Computed values

3R-TaS2 (R3m) by vdW-DF-cx => formation energy -1.1 eV/atom; vs experimental value: TaS2 (hexagonal): formation enthalpy -354 kJ/mol (298 K)
AsK₇S₂ (Pnma), (210) slab by r²SCAN+rVV10 => VBM depth below vacuum (semi-local functional) 1.88 eV, electron affinity (semilocal DFT) 0.74 eV
ordered PbZr₀.₇₅Ti₀.₂₅O₃ (I4mm) by G0W0 with spin-orbit coupling => computed VBM–CBM gap 3.5 eV
Ag₂CrGe₈Te₁₁ (P1), (11̄3) slab, slab: large by r2SCAN => r2SCAN-calculated hydrogen adsorption energy ΔE_H 0.46 eV, ΔE_ads(CO) at the r²SCAN level -1.02 eV, difference in adsorption energy (H minus CO) at the r2SCAN level 1.48 eV
AgBa₄F₄LiNa₂Te₄ (P222), (100) slab by r2SCAN => γ_surf 0.6 J/m^2
In (Pm-3n) by r²SCAN+rVV10 => computed VBM–CBM gap 0.0 eV; vs experimental value: In (I4/mmm): band gap 0 eV (a metal, no gap)
B₄Sc₃Si (P6̄m2) by r2SCAN => formation energy -0.8 eV/atom
Sr16MnCr7W8O48 (I4/m) by r²SCAN+U => ρ 6.89 g/cm3, E_hull (compound itself excluded from the hull) 18 meV/atom, DOS at EF 0.13 per eV per atom
intermetallic AcPtPb (P6̄2m) by r2SCAN => cell volume per atom 27 Å³/atom
HoPd₂Si (holmium palladium silicide) (Pnma), (101) slab by r2SCAN => γ_surf 1.5 J/m^2
intermetallic Nb₂WAu (P4/nmm) by r2SCAN => magnetic moment 0.0 μ_B/atom
Ti₁₁B₁₀ (titanium boride) (Cmmm) by r2SCAN => bulk modulus B0 202 GPa
AsBeIZn (Pna2₁) by r²SCAN+rVV10 => bulk modulus B0 43 GPa
AsIn₃Se₃ (Cm), (100) slab by r²SCAN+rVV10 (remark: may be polar) => γ_surf 0.6 J/m^2
Sr2Mg12Mn4Rh9Pd8 (P-3m1) by r²SCAN+rVV10 => cell volume per atom 17 Å³/atom
Zr₃Mo₂Ga₃B (zirconium molybdenum gallium boride) (P6₃/mcm) by PBEsol => cell volume per atom 16 Å³/atom
Ag₇Cl₄₈Cs₁₆In₈Rh (Fm3̄m) by HSEsol => formation energy -1.5 eV/atom
CsCuPo₃Th (Cmcm), (010) slab by r²SCAN+rVV10 => ionization potential (IP) 2.6 eV
Na4Zn3S5 (Pnma) by DD-RSH-CAM with spin-orbit coupling => computed VBM–CBM gap 4.1 eV
Rh2InGa (P4/mmm) by r²SCAN+rVV10 => bulk modulus B0 196 GPa
Sc₃RuCl₄ (scandium ruthenium chloride) (I4/m) by r²SCAN+rVV10 => cell volume per atom 26 Å³/atom
B2 CoFe (Pm3̄m) by r2SCAN => bulk modulus B0 201 GPa; vs experimental value: bulk modulus 188 GPa (300 K)
GdDy3Ni4 (Pm), (201) surface by r2SCAN => γ_surf 1.2 J/m^2
HP₃₁Si₈Sn₈Zn₁₆ (P1) by r2SCAN => cell volume per atom 21 Å³/atom